Ga3AsSb2(100) slab [I-4m2], 8.4 Å film by PBEsol → electron affinity (EA) 4.15 eV
Ge2SSe, sheet by HSE06 (remark: doubtful: the k-points may have missed a band edge, or a crossing of bands) → electron affinity (EA) 3.00 eV
Bi2Te2Se [R-3m], atomically thin sheet, 1 layer by LDA → electron affinity (EA) 4.67 eV
BiSb [R3m], (11-20) surface, 11.1 Å film by PBEsol → electron affinity (EA) 4.33 eV
Ga4AlN5 [I-4], (100) surface, 10.6 Å film by HSE06@PBE → electron affinity (EA) 5.73 eV
In2AlAs3(100) slab [I-4m2], 8.5 Å film by PBEsol → electron affinity (EA) 4.07 eV
In2SeS [Cm], atomically thin sheet, 2 layers by PBE+D3 (remark: doubtful) → electron affinity (EA) 4.40 eV
HfO2 [C2/m], (100) surface, 12.6 Å film by PBE → electron affinity (EA) 2.16 eV [experiment: HfO2 (phase not stated): electron affinity = 2.5 eV]
W2MoS5Se [Cm], atomically thin sheet, 2 layers by LDA (remark: doubtful) → electron affinity (EA) 4.52 eV
4H-SiC [P63mc], (10-10) surface, 8.0 Å film, hydrogen-capped by PBE0@PBE → electron affinity (EA) 1.58 eV
gallium antimonide, (11-20)-cut slab, about 8 Å thick by LDA → electron affinity (EA) 4.10 eV
Cs2PtC2(11-20) slab [P-3m1], 11.2 Å film by HSE06@PBE → electron affinity (EA) 0.98 eV
platinum disulfide [P-3m1], atomically thin sheet, 1 layer by LDA → electron affinity (EA) 4.76 eV
Ga2AlNP2(100) slab [Imm2], 7.2 Å film by PW91 → electron affinity (EA) 4.48 eV
double perovskite Cs2AgInF6(110) slab, 12.7 Å film by LDA → electron affinity (EA) 4.44 eV
InCu3O2(0001) slab [R-3m], 6.5 Å film by WC → electron affinity (EA) 3.73 eV
cadmium bromide, point defect In_Cd in a sheet, 1 in 12 by HSE06 → electron affinity (EA) 4.65 eV
KNa2AuO2(001) slab [Pnnm], 7.9 Å film by HSE06@PBE → electron affinity (EA) 1.59 eV
tungsten diselenide, atomically thin sheet by revTPSS → electron affinity (EA) 3.48 eV
InAlO3(11-20) slab [R3m], 6.6 Å film by PBE → electron affinity (EA) 4.91 eV
MgZnO2(11-20) slab [P3m1], 8.2 Å film by PBEsol → electron affinity (EA) 3.65 eV
CdHgSeTe [R3m], (11-20) surface, 9.1 Å film by PW91 → electron affinity (EA) 4.15 eV
rhombohedral GeSe [R3m], (11-20) surface, 15.7 Å film by PBE → electron affinity (EA) 4.02 eV [experiment: GeSe (Pnma): electron affinity = 4.27 eV (ionisation energy less the band gap)]
2H-tungsten disulfide [P63/mmc], atomically thin sheet, 3 layers by LDA → electron affinity (EA) 4.29 eV [experiment: WS2 (R3m): electron affinity = 3.62 eV (film, 1 layer, inverse photoemission with UPS)]
SnPtS4 [C2/m], atomically thin sheet, 2 layers by LDA → electron affinity (EA) 5.32 eV
wurtzite zinc selenide(11-20) slab, 6.0 Å film by PBEsol → electron affinity (EA) 3.60 eV [experiment: ZnSe (F-43m): electron affinity = 4.09 eV (300 K)]
AlN, (11-20) film, about 8 Å thick, with Ga for the outermost Al by vdW-DF-cx → electron affinity (EA) 3.58 eV
MgZr2O5(001) slab [Cmcm], 5.2 Å film by PBE → electron affinity (EA) 1.90 eV
wulfenite (lead molybdate) [I41/a], (001)-oriented surface, 9.0 Å film by HSE06@PBE → electron affinity (EA) 3.87 eV
CuPt-ordered In2PAs [R3m], (11-20) surface, 8.4 Å film by LDA → electron affinity (EA) 4.13 eV
cubic zinc sulphide(110) slab, 7.7 Å film by RPBE → electron affinity (EA) 3.52 eV [experiment: electron affinity = 3.8 eV ((110) face, photoemission ionisation energy minus band gap)]
Cd3Hg2Se5 [I-4m2], (100) surface, 4.3 Å film by PBEsol → electron affinity (EA) 4.07 eV